Na2TlAgF6 (R3); hybrid DFT (HSE06); calculated electronic band gap 2.70 eV
BaCrCdH6 (P-6m2); hybrid DFT (HSE06); calculated electronic band gap 0.00 eV
Cs2Ag2ThS4 (C2/m); hybrid DFT (HSE06); calculated electronic band gap 2.34 eV
CoP4O12 (P-1); hybrid DFT (HSE06); calculated electronic band gap 2.93 eV
TiIr4Al5 (P4/mmm); DFT (r2SCAN); calculated electronic band gap 0.00 eV
LiPb2NiO6 (P1); hybrid DFT (HSE06); calculated electronic band gap 1.37 eV
Au2SnTe (P21/m); hybrid DFT (HSE06); calculated electronic band gap 0.00 eV
K2BiWO4(PO4) (Ibca); DFT (r2SCAN); calculated electronic band gap 4.50 eV
LiTl2MnCl6 (P-3m1); r2SCAN+U+rVV10; calculated electronic band gap 0.00 eV
Ca3Al2N4 (P212121); DFT (r2SCAN); calculated electronic band gap 2.75 eV
CsCu3TiSe4 (P21/m); hybrid DFT (HSE06); calculated electronic band gap 2.12 eV
Sc2PdPtSb2 (Pm); hybrid DFT (HSE06); calculated electronic band gap 0.57 eV
Mg4Pt7Si6 (Im-3m); DFT (r2SCAN); calculated electronic band gap 0.00 eV
AgCrSe2 (P-3m1); hybrid DFT (HSE06); calculated electronic band gap 0.59 eV; vs lab value: AgCrSe2 (ordered layered phase, R3m): band gap 0.5 eV (single crystal, optical conductivity from reflectivity)
Sr3Al2N4 (Pnna); hybrid DFT (HSE06); calculated electronic band gap 3.01 eV
RbSmP4O12 (C2/c); hybrid DFT (HSE06) (remark: 4f levels left out); calculated electronic band gap 7.43 eV